FeGdO3 (Pnma); RPBE (remark: the highest polar mode's); TO(Γ) frequency 484 cm⁻¹
hexagonal P4O10; GGA-PBEsol; formation enthalpy -2.01 eV atom⁻¹; vs experimental value: formation enthalpy = -1505 kJ/mol for P2O5, or -2.229 eV per atom (from a thermodynamic assessment)